First-principles data

Q: What does RPBE give for rocksalt lanthanum phosphide (space group Fm-3m)?
A: The volume is 28.4 Å³/atom.
Experimentally, it has a volume of 27.18 Å³/atom (diffraction).

Q: What does r²SCAN+rVV10 give for rutile MgF2 (space group P42/mnm)?
A: The volume is 10.7 Å³/atom.
As measured, MgF2 (P42/mnm) has a volume of 10.87 Å³/atom (diffraction).

Task: estimate the HSE06+D3 result for gadolinium gallium garnet (Gd3Ga5O12).
Answer: volume 11.6 Å³/atom
Measurements on it find a volume of 11.87 Å³/atom (diffraction).

Task: estimate the r²SCAN+rVV10 result for 2H-molybdenum diselenide.
Answer: volume 20.6 Å³/atom

Q: What does vdW-DF3-opt2 give for SmK3As2S8 (space group C2/c)?
A: The volume is 26.8 Å³/atom.
Experimentally, it has a volume of 27.49 Å³/atom (220 K, diffraction).

Q: What does PBE0 give for mercury indium sulfide (HgIn2S4) (space group Fd-3m)?
A: The volume is 23.2 Å³/atom.
In the lab, HgIn2S4 (Fd-3m) shows a volume of 22.57 Å³/atom (diffraction).

Q: What does HSE06+D3 give for Ga3Nd3Ge2O10S3 (space group P-62c)?
A: The volume is 14.9 Å³/atom.

Task: estimate the HSE06 result for KCN (space group Pmmn).
Answer: volume 23.1 Å³/atom

Task: estimate the revPBE+D3 result for 3R-CuLaO2.
Answer: volume 18.0 Å³/atom
In the lab, it shows a volume of 18.10 Å³/atom (diffraction).

Q: What does revPBE+D3 give for srebrodolskite (dicalcium ferrite)?
A: The volume is 12.4 Å³/atom.
When Ca2Fe2O5 (Pnma) is measured, the volume is 12.46 Å³/atom (300 K, diffraction).

Task: estimate the r²SCANh result for mixed-valence perovskite AuCsBr3.
Answer: volume 35.2 Å³/atom

Q: What does PBE+D3 give for tin tetrafluoride (SnF4) (space group I4/mmm)?
A: The volume is 14.0 Å³/atom.
When it is measured, the volume is 13.01 Å³/atom (diffraction).

Q: What does PBE0 give for orthorhombic Ag8SiS6?
A: The volume is 20.2 Å³/atom.
Measurements on Ag8SiS6 (Pna21) find a volume of 19.59 Å³/atom (diffraction).

Q: What does LAK give for ZnNa2Ge2Se6 (space group I4/mcm)?
A: The volume is 27.6 Å³/atom.
In the lab, it shows a volume of 25.62 Å³/atom (293 K, diffraction).

Q: What does r2SCAN give for PdZr (space group Cmcm)?
A: The volume is 19.1 Å³/atom.

Q: What does vdW-DF-cx give for TbB4 (space group P4/mbm)?
A: The volume is 10.1 Å³/atom.
Measurements on TbB4 (P4/mbm) find a volume of 10.22 Å³/atom (diffraction).

Task: estimate the PBE+D3 result for NaBa2Cu3S5 (space group C2/m).
Answer: volume 20.6 Å³/atom
Experimentally, it has a volume of 21.12 Å³/atom (150 K, diffraction).

Q: What does vdW-DF3-opt2 give for beta-Ti3Au (space group Pm-3n)?
A: The volume is 16.2 Å³/atom.
Measurements on Ti3Au (Pm-3n) find a volume of 16.54 Å³/atom (diffraction).

Q: What does RPBE give for palladium cobaltate delafossite?
A: The volume is 10.8 Å³/atom.

Q: What does r²SCAN+rVV10 give for trigonal cesium antimony chloride (space group P321)?
A: The volume is 32.1 Å³/atom.
Experimentally, it has a volume of 33.68 Å³/atom (diffraction).

Q: What does PBEsol give for Ni12Yb2P7 (space group P-6)?
A: The volume is 11.9 Å³/atom.
In experiments on Ni12Yb2P7 (P-6), the volume is 12.36 Å³/atom (diffraction).

Task: estimate the PBE result for B32 lithium aluminide.
Answer: volume 16.0 Å³/atom

Task: estimate the rev-vdW-DF2 result for C15 Zn2Hf (space group Fd-3m).
Answer: volume 16.1 Å³/atom
Experiment gives it a volume of 16.34 Å³/atom (diffraction).

Q: What does revPBE give for alpha-nickel monosulfide?
A: The volume is 13.8 Å³/atom.
Experimentally, it has a volume of 13.60 Å³/atom (diffraction).

Q: What does B3LYP give for ScOs2 (space group P63/mmc)?
A: The volume is 16.9 Å³/atom.

Q: What does r²SCAN0 give for xenotime yttrium orthophosphate (space group I4_1/amd)?
A: The volume is 11.8 Å³/atom.
Measurements on it find a volume of 11.87 Å³/atom (diffraction).

Q: What does PBE0 give for Sn2Rh (space group I4/mcm)?
A: The volume is 19.4 Å³/atom.
Experimentally, it has a volume of 19.37 Å³/atom (diffraction).

Task: estimate the optB86b-vdW result for full-Heusler SnZrNi2.
Answer: volume 15.4 Å³/atom
As measured, SnZrNi2 (Fm-3m) has a volume of 15.45 Å³/atom (diffraction).

Q: What does HSE06+D3 give for KYTe2O6 (space group Pnma)?
A: The volume is 16.6 Å³/atom.
In experiments on KYTe2O6 (Pnma), the volume is 17.39 Å³/atom (298 K, diffraction).

Task: estimate the RPBE result for VNa3B6O13 (space group P2_12_12_1) (remark: it relaxed far from the starting structure).
Answer: volume 11.9 Å³/atom
In the lab, VNa3B6O13 (P212121) shows a volume of 10.77 Å³/atom (273 K, diffraction).

Task: estimate the HSE06+D3 result for sodium (Na) (space group Im-3m).
Answer: volume 33.3 Å³/atom
Measurements on it find a volume of 37.98 Å³/atom (78 K, diffraction).

Task: estimate the LAK result for rhombohedral bismuth iodide (space group R-3).
Answer: volume 46.7 Å³/atom
In experiments on BiI3 (R-3), the volume is 42.23 Å³/atom (diffraction).